Computed values

C$_6$H$_6$F$_8$O$_6$ (space group C2/c, #15), at 3 GPa | PET-OMat-S+D3(BJ) (machine-learned potential) | average volume per atom 9.2 Å³ per atom; vs lab value: C6H6F8O6 (C2/c) at ambient pressure: volume 11.06 Å³/atom (293 K, diffraction)
Ca2TaSnO6 (space group R3) | GGA-PBEsol | average volume per atom 13.2 Å³ per atom
Au2CoSn (space group F-43m) | MACE-MPA-0 (machine-learned potential) | average volume per atom 17.3 Å³ per atom
beta-RbCuC$_2$ | GGA-PBEsol | average volume per atom 24.2 Å³ per atom; vs lab value: volume 24.47 Å³/atom (diffraction)
Ba5 Li1 Zn4 (space group P4/mmm, #123) | r²SCAN | average volume per atom 35.7 Å³ per atom
Ag3 Au1 Ti3 (space group Cmmm, #65) | GGA-PBEsol | average volume per atom 16.4 Å³ per atom
C1 N5 Nb3 Ti3 (space group P3m1, #156) | r²SCAN | average volume per atom 10.2 Å³ per atom
HfFe6Ge6 (space group P6/mmm), -2.4% biaxial strain in the (10-10) plane | PET-OMat-S (machine-learned potential) | average volume per atom 13.3 Å³ per atom; vs lab value: unstrained HfFe6Ge6 (P6/mmm): volume 13.48 Å³/atom (diffraction)